Simulation summary

With r2SCAN meta-GGA, we obtain for Co4La3Si4(211) [I-43m, no. 217] a surface energy γ of 1.48 J m⁻².
Calculations on Zn2Ag9Sr(301) [I41/amd, no. 141] with r2SCAN meta-GGA yield a surface energy γ of 0.93 J m⁻².
Calculations on Zn5Ni6La3 [Immm, no. 71] with r²SCAN+rVV10 yield a shear modulus of elasticity of 27 GPa and a Young's modulus of elasticity of 75 GPa.
Calculations on alpha-KHF2 [I4/mcm, no. 140] with r²SCAN+rVV10 yield a hole polaron level above the VBM of 5.62 eV and a hole self-trapping energy of 2.484 eV.
Calculations on the (001) surface of Cs2TeO4 [Pnma] with r²SCAN+rVV10 yield an electron affinity (semilocal DFT) of 2.02 eV and an ionisation energy I at the semilocal level of 5.87 eV.
Calculations on Sc4Bi3Te [Cmmm] with r2SCAN meta-GGA yield a volume of 26.7 Å^3/atom.
With HSE06 hybrid DFT, we obtain for Tb2Pb2O7 [Fd-3m, no. 227] (remark: 4f levels left out) a theoretical E_g^dir of 2.29 eV.
With r2SCAN meta-GGA, we obtain for MnTaB3(131) [Cmcm, no. 63] (spin-restricted) a surface energy γ of 2.48 J m⁻².
With HSE06 hybrid DFT, we obtain for CuRh(SO4)2 [C2/m] a magnetic moment of 0.00 μB per atom.
With r²SCAN+rVV10, we obtain for Hg2TeS [I-42d, no. 122] an E_f of -0.17 eV per atom.
Calculations on Nb3B3C(010) [Cmcm, no. 63] with r2SCAN meta-GGA yield an E_ad of H using r²SCAN of -0.85 eV.
As measured, SnTe (Fm-3m) has a volume of 31.11 Å³/atom (diffraction). With HSEsol, we obtain for zincblende SnTe a volume of 44.6 Å^3/atom.